Simulation summary

Crystal; Space group; Case; Method; Result; measured
Ti₅CN₄; R3̄m; -; LDA; DOS within ~0.2 eV of EF 0.371 states/eV per atom; -
ZB InP; -; +3.6% shear deformation between [110] and [001]; Vashishta (force field); lowest zone-centre optic mode frequency (negative when imaginary) 315.8 cm-1; -
CuAl₂; P3̄m1; under biaxial strain of +1.5% in the (112̄0) plane; PBEsol; perpendicular strain ε⊥ along the (112̄0) normal -1.333 %; -
MoReTe₄; -; free-standing 2D crystal; PBEsol; WF 4.43 eV; -
MoRe₂CrO₁₂; P4mm; -; r²SCAN; DOS within ~0.4 eV of EF 0.231 states/eV per atom; -
CuCo; P6₃/mmc; under biaxial strain of +1.5% in the (0001) plane; MEAM (force field); V/N 11.8 Å³ per atom; -
As; Pm3̄m; -; PBE; "ρ 6.119 g/cm^3; mean nearest-neighbor separation 2.729 Å; lattice parameter a 2.729 Å; average distance from the As site to its 6 nearest neighbors 2.729 Å"; As (gray arsenic (α), R-3m): density 5.73 g/cm³
wurtzite HgS; P6₃mc; uniaxial strain ε = -1.2% along [112̄0]; PBE; "lattice parameter a 4.253 Å; cell length c 6.948 Å; ρ 7.166 g/cm^3; mean nearest-neighbor separation 2.593 Å; shortest S nearest-neighbour distance 2.593 Å; maximum first-shell S–neighbour separation r_max 2.606 Å"; unstrained HgS (phase not stated): density 7.73 g/cm³
AlB₃N₄; P4̄m2; -; LDA; calculated energy band gap 3.16 eV; -
L12 FePd₃; -; -; MACE-MPA-0 (machine-learned potential); bulk modulus 171 GPa; bulk modulus 188 GPa (atomically ordered cubic (Cu3Au type), single crystal, high-pressure single-crystal neutron diffraction)
ZrFe₂BaO₆; P4/mmm; -; r²SCAN; formation energy -2.23 eV per atom; -
Sr2NbRuO6; I4/m; -; vdW-DF; "DOS within ~0.2 eV of EF 0.368 states/eV per atom; spin polarization near EF -86.37 %; largest single-site spin moment (m_max) 0.738 μB"; -